{"compound": "rhombohedral Nb₃N₂", "space_group": "R3̄m", "method": "PET-MAD-S 1.6 (machine-learned potential)", "average volume per atom [Å^3/atom]": 13}
{"compound": "LaScF6", "space_group": "P-3m1", "method": "PET-MAD-S 1.6 (machine-learned potential)", "average volume per atom [Å^3/atom]": 15}
{"compound": "rhombohedral HgGeO₃", "space_group": "R32", "system": "at 6 GPa", "method": "LDA", "average volume per atom [Å^3/atom]": 11}
{"compound": "monoclinic HfNbNO₃", "space_group": "P2₁", "system": "-0.5% biaxial strain in the (001) plane", "method": "GGA-PBEsol", "average volume per atom [Å^3/atom]": 11}
{"compound": "rhombohedral Li₂PTaO₆", "space_group": "R3", "method": "LDA", "average volume per atom [Å^3/atom]": 9}
{"compound": "tetragonal PbTi₂SnO₆", "space_group": "P4/mmm", "system": "at 1.5 GPa", "method": "GGA-PBEsol", "average volume per atom [Å^3/atom]": 12}
{"compound": "monoclinic GeSiO₄", "space_group": "P2₁", "system": "-0.5% biaxial strain in the (001) plane", "method": "PET-OMat-S (machine-learned potential)", "average volume per atom [Å^3/atom]": 15}
{"compound": "rhombohedral Sr₃MgPtO₆", "space_group": "R3̄c", "system": "-2.4% uniaxial strain along [1-100]", "method": "GGA-PBE", "average volume per atom [Å^3/atom]": 14, "measured": "unstrained Sr3MgPtO6 (R-3c): volume = 13.56 Å³/atom (293 K, diffraction)"}
{"compound": "beta-Ga2Se3", "space_group": "Cc", "system": "-2.25% biaxial strain in the (001) plane", "method": "PET-MAD-S 1.6 (machine-learned potential)", "average volume per atom [Å^3/atom]": 24, "measured": "unstrained Ga2Se3 (Cc): volume = 24.56 Å³/atom (diffraction)"}
{"compound": "tetragonal BaTaAu₄Al₄", "space_group": "P4mm", "method": "GGA-PBE", "average volume per atom [Å^3/atom]": 20}
{"compound": "orthorhombic V₃Mn", "space_group": "Cmmm", "system": "+2.4% uniaxial strain along [001]", "method": "GGA-PBE", "average volume per atom [Å^3/atom]": 13}
{"compound": "α-quartz silica", "system": "+2% biaxial strain in the (11-20) plane", "method": "GGA-PBE", "average volume per atom [Å^3/atom]": 14, "measured": "unstrained SiO2 (P3221): volume = 12.54 Å³/atom (diffraction)"}
{"compound": "monoclinic Hf₂ZrCN₂", "space_group": "C2/m", "system": "Immm order", "method": "GGA-PBE", "average volume per atom [Å^3/atom]": 12}
{"compound": "berlinite (aluminum phosphate)", "system": "-2.4% biaxial strain in the (11-20) plane", "method": "GGA-PBE", "average volume per atom [Å^3/atom]": 13, "measured": "unstrained AlPO4 (P3121): volume = 12.89 Å³/atom (diffraction)"}
{"compound": "hexagonal Sc₂GaAlO₆", "space_group": "P6̄m2", "method": "PW91", "average volume per atom [Å^3/atom]": 11}
{"compound": "tetragonal Co₃Cu₃Cd₂N₂", "space_group": "P4̄m2", "system": "+2.4% biaxial strain in the (001) plane", "method": "GGA-PBEsol", "average volume per atom [Å^3/atom]": 12}
{"compound": "wurtzite gallium arsenide", "space_group": "P6₃mc", "system": "-0.75% biaxial strain in the (0001) plane", "method": "RPBE", "average volume per atom [Å^3/atom]": 24, "measured": "unstrained GaAs (F-43m): volume = 22.59 Å³/atom (diffraction)"}
{"compound": "CsCl-type AgLa", "space_group": "Pm-3m", "method": "PET-MAD-S 1.6 (machine-learned potential)", "average volume per atom [Å^3/atom]": 27, "measured": "volume = 26.58 Å³/atom (diffraction)"}
{"compound": "tetragonal Mn₂Ir₃Au₃", "space_group": "P4̄m2", "method": "MACE-MPA-0 (machine-learned potential)", "average volume per atom [Å^3/atom]": 16}
{"compound": "LaLuO3", "space_group": "P3m1", "method": "PBE+D3(BJ)", "average volume per atom [Å^3/atom]": 14}
{"compound": "vacancy-ordered double perovskite cesium tellurium chloride", "system": "+2% biaxial strain in the (001) plane", "method": "CHGNet 0.3.0 (machine-learned potential)", "average volume per atom [Å^3/atom]": 36, "measured": "unstrained Cs2TeCl6 (Fm-3m): volume = 31.65 Å³/atom (diffraction)"}
{"compound": "VI3O9", "space_group": "P63", "method": "PBE+U", "average volume per atom [Å^3/atom]": 16}
{"compound": "cubic zinc oxide (ZnO)", "space_group": "F4̄3m", "system": "-0.8% uniaxial strain along [111]", "method": "PET-MAD-S 1.6+D3(BJ) (machine-learned potential)", "average volume per atom [Å^3/atom]": 12, "measured": "unstrained ZnO (P63mc): volume = 11.80 Å³/atom (diffraction)"}
{"compound": "orthorhombic Sn₂SSe", "space_group": "Amm2", "method": "rev-vdW-DF2", "average volume per atom [Å^3/atom]": 25}